First-principles data

## rhombohedral CdTe (R3m, no. 160)
DFT-PBEsol results
cell volume per atom: 34.2 Å3/atom
observed: CdTe (F-43m): volume = 34.01 Å³/atom (diffraction)

## rhombohedral TiBa$_3$S$_4$O (R3m, no. 160)
DFT-r2SCAN results
cell volume per atom: 29.6 Å3/atom

## L12 Ni3Ge (Pm-3m)
r2SCAN+rVV10 results
cell volume per atom: 10.9 Å3/atom

## tetragonal GaLiS$_2$ (I-42d, no. 122)
r2SCAN+SOC results
cell volume per atom: 20.0 Å3/atom
observed: GaLiS2 (Pna21): volume = 19.90 Å³/atom (diffraction)

## trigonal Pd$_3$TeS$_3$Se$_2$ (P3m1, no. 156)
HSE06+D3(BJ) results
cell volume per atom: 17.8 Å3/atom

## rhombohedral Al$_3$In$_2$As$_4$P (R3m, no. 160)
DFT-r2SCAN results
cell volume per atom: 24.5 Å3/atom

## rhombohedral WTa$_4$ (R-3m, no. 166), -4.5% uniaxial strain along [11-20]
r2SCAN+SOC results
cell volume per atom: 17.3 Å3/atom

## monoclinic Sc$_2$Ba$_2$O$_5$ (C2/m, no. 12)
rigid-ion Morse (force field) results
cell volume per atom: 16.7 Å3/atom

## trigonal ScNaSe$_2$ (P-3m1, no. 164)
PET-OMat-S (machine-learned potential) results
cell volume per atom: 23.7 Å3/atom

## Ruddlesden-Popper TiSr$_2$O$_4$
DFT-PBEsol results
cell volume per atom: 13.4 Å3/atom
observed: volume = 13.58 Å³/atom (diffraction)

## rhombohedral Sn$_4$Se$_7$S (R3m, no. 160)
r2SCAN+rVV10 results
cell volume per atom: 26.4 Å3/atom

## tetragonal W$_6$Nb$_4$MoTa (I4/mmm, no. 139)
DFT-HSE06 results
cell volume per atom: 16.5 Å3/atom

## orthorhombic AuS$_2$Br (C222$_1$, no. 20)
r2SCAN+D4 results
cell volume per atom: 26.4 Å3/atom

## TaMo2Ga (P4/mmm)
PET-OMAD-S (machine-learned potential) results
cell volume per atom: 15.6 Å3/atom

## NiAs-type TiSe (P63/mmc)
r2SCAN+rVV10 results
cell volume per atom: 17.0 Å3/atom
observed: volume = 17.06 Å³/atom (diffraction)

## triclinic AlInCuLiTe$_3$S (P1, no. 1)
DFT-HSE06 results
cell volume per atom: 27.4 Å3/atom

## W2Nb2Si3Ge (Pm)
DFT-r2SCAN results
cell volume per atom: 15.7 Å3/atom

## triclinic CdCu$_2$GeSe$_2$S$_2$ (P1, no. 1)
vdW-DF-C09 results
cell volume per atom: 21.4 Å3/atom

## MnP-type IrSi (Pnma)
DFT-r2SCAN results
cell volume per atom: 14.1 Å3/atom
observed: volume = 13.99 Å³/atom (diffraction)

## orthorhombic NiYGe$_2$ (Amm2, no. 38)
vdW-DF3-opt1 results
cell volume per atom: 19.7 Å3/atom

## AsClHg<sub>3</sub>I<sub>2</sub> (Pm)
DFT-HSE06 results
cell volume per atom: 36.0 Å3/atom

## tetragonal Au$_2$Nb$_2$Ta$_3$Hf (I4mm, no. 107)
DFT-PBEsol results
cell volume per atom: 17.8 Å3/atom

## monoclinic Mo$_2$WC$_3$ (Cm, no. 8)
r2SCAN+SOC results
cell volume per atom: 10.4 Å3/atom

## In3Al2P3As2 (Imm2), -2% biaxial strain in the (001) plane
DFT-r2SCAN results
cell volume per atom: 24.0 Å3/atom

## monoclinic CdInAs$_2$ (P2/m, no. 10)
DFT-r2SCAN results
cell volume per atom: 24.2 Å3/atom

## GaGeP (P3m1)
DFT-HSE06 results
cell volume per atom: 21.3 Å3/atom

## rhombohedral TiSHI (R3m, no. 160)
HSE06+D3 results
cell volume per atom: 17.1 Å3/atom

## tetragonal Be$_2$SSe (I-42d, no. 122), at 5 GPa
DFT-PBEsol results
cell volume per atom: 14.8 Å3/atom

## Ge<sub>4</sub>MoSi<sub>4</sub>Ti<sub>2</sub>W (C222)
PET-OMat-S (machine-learned potential) results
cell volume per atom: 14.7 Å3/atom

## half-Heusler BiNiY
PET-MAD-S 1.6 (machine-learned potential) results
cell volume per atom: 22.4 Å3/atom

## orthorhombic AlAsO$_4$ (Cmcm, no. 63)
DFT-PBEsol results
cell volume per atom: 10.6 Å3/atom
observed: AlAsO4 (P3121): volume = 13.61 Å³/atom (173 K, diffraction)

## monoclinic SnGe$_3$O$_8$ (C2/m, no. 12)
rigid-ion Morse (force field) results
cell volume per atom: 10.0 Å3/atom